compound	space group	system	measured	method	remark	result
TaNi₅	Cmmm, No. 65	-	-	HSE06	-	lowest optical phonon at the zone centre (negative if imaginary) 142.1 cm⁻¹
La₂Rh	R3̄m, No. 166	-	-	HSEsol	-	density of states within about 0.2 eV of the Fermi level 0.893 states/eV per atom; mean Fermi velocity 3.791 10⁵ m/s
In₄Sn	C2/m, No. 12	-	-	HSE06	-	calculated band gap 0.0 eV
Ti₃In₃Al₂	P6̄2m, No. 189	-	-	PBEsol	without LO-TO splitting	top optical phonon 325 cm⁻¹
Nb4C3	I4/mmm	on the lattice of W4C3	-	PBEsol	-	resistivity from phonons at 300 K (in the basal plane) 24.80 μΩ cm; resistivity from phonons at 300 K (along c) 64.83 μΩ cm; electron-phonon coupling constant λ 0.582; electrons' mean free path at 300 K 5.334 nm
Mg2Hg3Se3Te2	R3m	+3% biaxial strain in the (0001) plane	-	N12	-	volume 32 Å³ per atom
CaAgYZn	P4mm	-	-	PBEsol	without LO-TO splitting	top optical phonon 179 cm⁻¹
ScW₂B₄	Immm, No. 71	-	-	optB88-vdW	-	density of states within about 0.2 eV of the Fermi level 0.200 states/eV per atom
Zn₂GeSiAs₄	I4̄, No. 82	-	-	PBEsol	-	elastic constant C33 108.4 GPa; elastic constant C44 55.07 GPa; Poisson's ratio (Hill average) 0.254; longitudinal speed of sound in a polycrystal 5.032 km/s; transverse speed of sound in a polycrystal 2.890 km/s; elastic Debye temperature 342.0 K
MgZn₃S₄	C2/m, No. 12	keeping the MgCd₃S₄ lattice	-	LC-ωPBE	-	lowest optical phonon at the zone centre (negative if imaginary) -98.02 cm⁻¹
rock-salt hafnium mononitride	-	under uniaxial strain of -1.2% in the [111] direction	unstrained HfN (Fm-3m): band gap = 0 eV (a metal, no gap)	PBEsol+SOC	-	calculated band gap 0.0 eV
Cs₂KRbAu₄Se₄	Imm2, No. 44	-	-	HISS	-	calculated smallest direct gap 3.161 eV
Zn₂SnSiAs₄	I4̄2m, No. 121	-	-	PBEsol	-	volume 23 Å³ per atom
CsRb₃Fe₂O₄	Amm2, No. 38	-	-	r²SCAN	-	net moment 0.8 μB per atom
copper aluminium diselenide	P4₂/m, No. 84	-	CuAlSe2 (I-42d): volume = 21.54 Å³/atom (diffraction)	PBEsol	-	volume 25 Å³ per atom
Mg₂CdZn₂O₅	I4̄m2, No. 119	-	-	HISS	-	mean electron mass 0.35 electron masses
Cs₂BaSrF₆	Fm3̄m, No. 225	-	-	r²SCAN	-	mean electronic relative permittivity 2.147; long-wavelength refractive index (mean over directions) 1.465; birefringence (extraordinary less ordinary index) 0.000
ScZrCoZn	P4mm, No. 99	-	-	PBEsol+DMFT	-	largest lasting moment of a d shell in the paramagnet 0.489 μB; largest instantaneous moment of a d shell 1.506 μB; mass enhancement of the quasiparticles 1.386
Ga4AlP4Sb	Imm2	-	-	GFN1-xTB (tight binding)	-	volume 23 Å³ per atom
WVS₃Se	P3m1, No. 156	-	-	r2SCAN-L	-	net moment 0.2 μB per atom
Al2NP	Pmn21	-	-	TPSS	-	energy of formation -0.8 eV per atom
ZrVS4	P2/m	-	-	rVV10	-	calculated band gap 0.0 eV
KNaMg₂Bi₂	P4mm, No. 99	-	-	r²SCAN	-	energy of formation -0.6 eV per atom
TiNiPt₅	P4/mmm, No. 123	-	-	HSE06	-	density of states within about 0.2 eV of the Fermi level 0.434 states/eV per atom; spin polarisation near the Fermi level -32.86 %; largest spin moment on one atom 1.422 μB